Simulation summary

Formula  Symmetry  System  Method  Remark  net magnetization [μ_B/atom]  measured
MnZnSe2  P-4m2, #115  -  rVV10  not the ground state  1.2  -
CoPt2Cu  C2/m, #12  -  r²SCAN  -  0.6  -
full-Heusler Co2FeAl  -  +1.5% strain along [111], no Poisson relaxation  HSE  -  1.3  unstrained Co2FeAl (Heusler, Fm-3m): saturation moment per atom = 1.3 μB
BaMnAs  P4/nmm, #129  constrained to the BaMnP lattice  GGA-PBEsol  -  0.6  -
Sr2MnSnO6  I4/m, #87  biaxially strained by -2.4% in the (001) plane  LDA+U  -  0.3  -
K2VBr3F  Immm, #71  constrained to the K2VCl3F lattice  r²SCAN+D3(BJ)-ATM  -  0.4  -
MnNiPdO6  P312, #149  -  DFT-LDA  -  0.3  -
ScCo2Sn  Fm-3m  -  optB86b-vdW  -  0.3  saturation moment per atom = 0.255 μB (at 4.2 or 5 K)
WPt2Ni  I4/mmm, #139  constrained to the TaPt2Ni lattice  HISS  -  0.1  -
LiRuF6  R-3, #148  -  HSE  -  0.4  -
PrAuGe  P6_3mc, #186  -  optPBE-vdW  -  0.7  -
Fe6SnSi  P4/mmm, #123  -  PBEsol+SOC  -  1.4  -
MoWFe8  Cmmm  -  r²SCAN  -  1.8  -
L10 NiFe  -  -  r²SCAN+SOC  -  1.8  Fe0.5Ni0.5 (alloy, Fm-3m): saturation moment per atom = 1.69 μB (experimental value quoted from Swartzendruber et al.)
Ca2MnO3  Immm, #71  -  PBEsol+SOC  -  0.5  -
Mn3Si2Al  Cmmm, #65  constrained to the Mn3Ga2Al lattice  r²SCAN  -  1.4  -
CoAlRuCu  I4/mmm, #139  -  r²SCAN  -  0.6  -
Ag3CoAl4  P4/mmm, #123  -  optB86b-vdW  -  0.1  -
ZrNb2ReS8  P3m1, #156  -  PBEsol+SOC  -  0.0  -
La2Mn2O3Te2  Immm  -  GGA-PBEsol  -  0.0  -
BaRuFeSe6  P312, #149  -  GGA-PBEsol  -  0.2  -
CdLa2VO6  R-3, #148  -  PBEsol+SOC  -  0.1  -
MnCu8  I4/mmm, #139  constrained to the MnPt8 lattice  HSEsol  -  0.5  -
WVSe2Te2  P3m1, #156  -  HSE03  -  0.2  -
Ba2IrNiO6  I4/mmm  on the lattice of Sr2IrNiO6  HSE  -  0.5  -
FeCd2Ag  P4/mmm, #123  biaxially strained by +3% in the (001) plane  HSE12s  -  0.8  -
Zn2VO4  Fd-3m, #227  -  HSE  -  0.1  -
Ce2BiO2  I4/mmm, #139  -  WC  -  0.2  -
Ba4FeCoO6  C2/m, #12  -  HSE  -  0.4  -
wolframite-type NiMoO4  P2/c  -1% biaxial strain in the (001) plane  r²SCAN  not the ground state  0.3  -
Ni3In  P63/mmc  +4.5% biaxial strain in the (11-20) plane, other dimensions held  r²SCAN  -  0.3  -
Cu2MnSiSe4  I-42m, #121  biaxially strained by +0.8% in the (001) plane  HSE  -  0.6  -